Ba₅CaC₁₂O₁₂N₁₂ in P1̄, #2 / r2SCAN+rVV10 / volume 13 Å³/atom
AgInP₂Se₆ in R3, #146 / r2SCAN+rVV10 / volume 25 Å³/atom [measured: AgInP2Se6 (P-31c): volume = 24.26 Å³/atom (diffraction)]
Cu₂ZrCl₆ in C2/m, #12 / r2SCAN+rVV10 / volume 23 Å³/atom
Co₂ReN₃ in P4/mmm, #123 / r²SCAN / volume 10 Å³/atom
Tl₇Se in P4/mmm, #123 / r²SCAN / volume 30 Å³/atom
Cr₂Be₃B in P6₃/mmc, #194 / PBEsol / volume 8 Å³/atom
TmRh4B4 in P42/nmc / r²SCAN / volume 11 Å³/atom
TaPt in P4/mmm, #123 / r2SCAN+rVV10 / volume 17 Å³/atom
SrGeO3 in P63/mmc / r²SCAN / volume 12 Å³/atom [measured: SrGeO3 (C2/c): volume = 15.91 Å³/atom (293 K, diffraction)]
TlY₂Te₆ in I4/mmm, #139 / vdW-DF-cx / volume 31 Å³/atom
CaGaSiN₃ in Cm, #8 / HSE06 / volume 12 Å³/atom
LaAcPt₂Si₂ in P6̄m2, #187 / PBEsol / volume 22 Å³/atom
BaCuSi in P6₃/mmc, #194 / r2SCAN+rVV10 / volume 25 Å³/atom
molybdenum pentoxide in Cmmm, #65 / r²SCAN / volume 13 Å³/atom
ZrTiGa in P6₃/mmc, #194 / PBEsol / volume 18 Å³/atom
Ti₂NbS₆ in P3̄m1, #164 / r²SCAN / volume 20 Å³/atom
MgGaAlSe₄ in I4̄, #82 / r2SCAN+rVV10 / volume 25 Å³/atom
Y2AgHg3 in Pmm2 / r2SCAN+rVV10 / volume 23 Å³/atom
RbCu₃Te₂ in C2/m, #12 / r²SCAN / volume 24 Å³/atom
LiBaZn₃As₃ in R3m, #160 / r2SCAN+rVV10 / volume 21 Å³/atom
bismuth oxide in C2/c, #15 / r2SCAN+rVV10 / volume 16 Å³/atom [measured: Bi2O3 (P-421c): volume = 16.91 Å³/atom (diffraction)]
W₅SiB₂ in I4/mcm, #140 / PBEsol / volume 12 Å³/atom
sodium telluride in Fm3̄m, #225 / r2SCAN+rVV10 / volume 32 Å³/atom [measured: volume = 32.42 Å³/atom (diffraction)]
Rb₃TlCl₄ in R3̄m, #166 / r2SCAN+rVV10 / volume 29 Å³/atom
Na₃ReO₂N₂ in Fmm2, #42 / r2SCAN+rVV10 / volume 16 Å³/atom
Ba2ZrTiO6 in Amm2 / r²SCAN / volume 14 Å³/atom
CuAl₂P₅ in Pmn2₁, #31 / r²SCAN / volume 19 Å³/atom
ScBeB in P6₃/mmc, #194 / r²SCAN / volume 12 Å³/atom
Se₂Br₃Cl₃ in P1̄, #2 / r2SCAN+D4 / volume 30 Å³/atom
WRu₃B₈ in Pmm2, #25 / r²SCAN / volume 9 Å³/atom
Cs₂SeI₄ in I4/mmm, #139 / LDA / volume 44 Å³/atom
Sc₂Zr₂MoTc₇ in Cm, #8 / r²SCAN / volume 17 Å³/atom